Computed values

Pb<sub>5</sub>ZnSe<sub>6</sub> (C2/m) by GGA-PBEsol (remark: without LO-TO splitting) → highest zone-center phonon 156 cm⁻¹
WSeS (P-6m2), 2/2 SL by r²SCAN+D3(BJ) → highest zone-centre vibration of the computed cell 430.6 cm⁻¹
V<sub>2</sub>MgBr<sub>6</sub> (C2/m), using the MgV<sub>2</sub>Cl<sub>6</sub> cell parameters by r²SCAN+D3(BJ) (remark: without LO-TO splitting) → highest zone-center phonon 323 cm⁻¹
AgScOSe (P4/nmm) by r²SCAN → formation energy -1.97 eV per atom
InAl3P2As2 (Pmm2) by SCAN+rVV10 → volume 22.6 Å³ per atom
Ni3Pd (I4/mmm) by vdW-DF-C09 → magnetic moment 0.56 μB per atom; vs experiment: Ni0.75Pd0.25 (alloy, Fm-3m): saturation moment per atom = 0.59 μB
Co<sub>3</sub>CdO<sub>4</sub> (R3m) by DFT-LDA (remark: not the ground state) → density of states within about 0.2 eV of the Fermi level 1.156 states/eV per atom, spin polarisation near the Fermi level -79.03 %, largest spin moment on one atom 2.544 μB
Ag$_{3}$TlTiS$_{4}$ (P$\bar{4}$3m) by GW (G0W0@r²SCAN) → calculated band gap 2.70 eV
CuBa<sub>2</sub>LiP<sub>2</sub> (P-6m2) by HSE (remark: doubtful: it includes the strain energy of another functional's geometry) → formation energy -0.95 eV per atom
Al<sub>2</sub>Ba<sub>2</sub>O<sub>5</sub> (C2/m) by DD-RSH-CAM → calculated smallest direct gap 7.152 eV
AlRbC<sub>2</sub>O<sub>6</sub> (R-3) by HSE → calculated smallest direct gap 6.949 eV
SrCu (R-3m) by PET-MAD-S 1.6 (machine-learned potential) → lowest optical phonon at the zone centre (negative if imaginary) 72.29 cm⁻¹